With HSE06, we obtain for the (10-11) surface of Sn4Rh3 in R-3m (10.5 Å thin film) a D(E) averaged from about 0.2 eV below to about 0.2 eV above E_F of 0.434 states/eV per atom.

Calculations on an isolated sheet of WSSe in Pmma (4L) with HSE12s yield a theoretical minimum direct energy gap of 1.834 eV and a hole eff. mass (directional harmonic avg.) of 0.726 mₑ. Experimentally, WSSe (alloy, P63/mmc) has an optical gap of 1.77 eV (1 layer, micro-photoluminescence peak).

Calculations on a neutral Sb-on-As antisite (site 1 of 3) in Ga4BAs3Sb2 in Cm (30-atom cell) with LDA yield a theoretical max. energy gap near E_F of 0.321 eV and a theoretical HOMO-LUMO energy gap ΔE_HL of 0.321 eV.

With GFN1-xTB (tight binding), we obtain for Mo3NbSe8 in P-6m2 (remark: doubtful: it relaxed to a cell whose proportions differ from the given one's by over 8%) a D(E) averaged from about 0.4 eV below to about 0.4 eV above E_F of 0.308 states/eV per atom.

Calculations on Bi_Ge (site 1 of 3) in GaZn3Ca2Ge4 in C222 (site fraction 1/12) with HSE06 yield a D(E) averaged from about 0.4 eV below to about 0.4 eV above E_F of 0.179 states/eV per atom.

Calculations on the (0001) surface of Ni3In in P63/mmc (4.2 Å film) with PBEsol yield a D(E) averaged from about 0.2 eV below to about 0.2 eV above E_F of 1.328 states/eV per atom, a spin polarization near the Fermi level of -65.08 % and a largest local magnetic moment (spin contribution) of 0.430 Bohr magnetons.

Calculations on CoScP in Pnma with HSE06 yield a D(E) averaged from about 0.4 eV below to about 0.4 eV above E_F of 0.477 states/eV per atom.

Calculations on V_P^{0} in CoMoP in Pnma (cell size N_atoms = 24) with r2SCAN yield a D(E) averaged from about 0.4 eV below to about 0.4 eV above E_F of 0.655 states/eV per atom.

With r2SCAN, we obtain for Ta_Zr in Cu2Zr2GeSiP2 in P-4m2 (site fraction 1/8) a lattice parameter along the a axis of 3.589 angstrom, a unit cell dimension c of 9.491 angstrom, an average distance from the dopant site to its 12 nearest neighbors of 2.868 angstrom and a change in average atomic volume of -1.037 %.

With HSE06, we obtain for the (010) surface of Ag2SnSSe2 in Cmc21 (7.2 Å film) a theoretical electronic band gap of 1.70 eV.

With r2SCAN+D3(BJ), we obtain for the (100) surface of sodium cyanamide (Na2CN2) in C2/m (7.1 Å thin film) an ionization potential (IP) of 4.17 eV.

Calculations on Li_Si in epsilon-iron monosilicide (site fraction 1/16) with PBEsol (remark: doubtful) yield a substitution energy of 2.10 eV.

With rVV10, we obtain for Cl_O (site 2 of 2) in rhenium dioxide trifluoride (ReO2F3) in P2_1/c (site fraction 1/16) a theoretical max. energy gap near E_F of 1.970 eV and a theoretical HOMO-LUMO energy gap ΔE_HL of 0.853 eV.

Calculations on Ag2PdCr in P4/mmm with LDA (VWN) yield a D(E) averaged from about 0.4 eV below to about 0.4 eV above E_F of 0.702 states/eV per atom, a spin polarization near the Fermi level of 75.66 % and a largest local magnetic moment (spin contribution) of 3.595 Bohr magnetons.

With r2SCAN, we obtain for an isolated sheet of SnHf2S6 an ionization potential (IP) of 6.97 eV.

With HSE06, we obtain for CaSrBa2P2O in Immm an incompressibility of 52 GPa.

Calculations on the (11-20) surface of CuYSe2 in P3m1 (4.0 Å thin film) with PBEsol yield a specific surface energy of 0.55 J m-2.

Calculations on S_Se in Zr5Sb3Se in P6_3/mcm (site fraction 1/4) with r2SCAN+rVV10+SOC (remark: doubtful: it includes the strain energy of another functional's geometry) yield a substitution energy of -1.11 eV.

With r2SCAN, we obtain for Bi substituting for Si in Ge3Si3N8 in P-6 (1 in 6) (remark: doubtful: the k-mesh, or the interpolation on it, may be too coarse) a total magnetic moment per cell of 0.499 Bohr magnetons and a largest local magnetic moment (spin contribution) of 0.098 Bohr magnetons.

Calculations on a neutral O interstitial in Mo2STe3 in P3m1 (36-atom cell) with TM yield a theoretical HOMO-LUMO energy gap ΔE_HL of 0.000 eV.

Calculations on a neutral As-on-In antisite in InGa2AlAs4 in Pmm2 (32-atom cell, from the pure elements) with WC (remark: doubtful: it includes the strain energy of another functional's geometry) yield an E_f of 1.62 eV.

With PBEsol, we obtain for Cs3BP2 in C2/c a theoretical electronic band gap of 1.78 eV.

Calculations on Te_Cl (site 2 of 2) in InClBr2 in P1 (site fraction 1/8) with HSE06+D3(BJ) (remark: doubtful: it includes the strain energy of another functional's geometry) yield a substitution energy of 2.53 eV.

With r2SCAN, we obtain for V_Si^{0} (site 5 of 6) in Sn2Ge2Si3 in P1 (cell size N_atoms = 28) a theoretical HOMO-LUMO energy gap ΔE_HL of 0.000 eV.